Zn2Sc in P-3m1, trigonal
functional: HSE06
lowest optical phonon frequency at Γ (imaginary shown as negative): 94.06 1/cm

BiCu4In4Sb3 in P-43m, cubic
functional: HSE06
calculated energy band gap: 0.00 eV

Cd2Cu2KCsS4 in Cmm2, orthorhombic
functional: HSE06
remark: doubtful: the cell and its end members may not have kept one structure
mixing enthalpy with respect to Cmme CsCuCdS2 and Cmme KCuCdS2: 5.774 meV atom⁻¹

PbCd2Se3 in Imm2
functional: r2SCAN
crystallographic density Dx: 5.759 g/cm3
mean nearest-neighbour distance: 2.698 angstrom
a-axis length: 4.398 angstrom
b: 13.84 angstrom
unit-cell edge length c: 6.337 angstrom
average distance between Se and its 3 nearest neighbours: 2.691 angstrom

CuHg2GaTe3S in Cm
functional: r2SCAN
volume: 28.7 Å³ per atom

TiTaSb in P4/nmm, tetragonal
functional: PET-MAD-S 1.6 (machine-learned potential)
lowest optical phonon frequency at Γ (imaginary shown as negative): 42.84 1/cm

Cs2AuGaH6 in Cm
functional: PBEsol
remark: without LO-TO splitting
highest optical phonon frequency at Γ: 2019 1/cm

Mg3CdO4 in R-3m
functional: TASK
remark: doubtful
directional harmonic mean hole mass ⟨1/mh*⟩⁻¹: 1.068 mₑ

ZnSc2ZrN4 in I-4
functional: PET-MAD-S 1.6 (machine-learned potential)
ΔHf: -1.47 eV atom⁻¹

Zr4FePd in P4/mmm
functional: WC
calculated energy band gap: 0.00 eV

GeSi7 in Cm, monoclinic, -1.6% biaxial strain in the (001) plane
functional: HSE06
lowest optical phonon frequency at Γ (imaginary shown as negative): 95.65 1/cm

kesterite-type ZnCu2GeS4, -1.5% biaxial strain in the (110) plane
functional: LDA
calculated energy band gap: 0.71 eV
expt.: unstrained ZnCu2GeS4 (I-4): band gap 2.25 eV (single crystal, spectroscopic ellipsometry at room temperature)

AlGa4N4Sb in R3m, rhombohedral
functional: MS-B86bl
calculated energy band gap: 0.00 eV

TiZrGe2 in P2/m, monoclinic
functional: PET-OMat-S (machine-learned potential)
ΔHf: -0.54 eV atom⁻¹

AlGa5N5As in P3m1, trigonal
functional: PET-MAD-S 1.6 (machine-learned potential)
bulk modulus B: 151 GPa

MgBaPF in P4/nmm, tetragonal
functional: r2SCAN
elastic constant C33: 71.48 GPa
elastic constant C44: 30.18 GPa
Poisson's ratio (Hill): 0.249
vL (polycrystal): 4.875 km/s
polycrystalline shear wave velocity: 2.818 km/s
ΘD (elastic): 331.9 K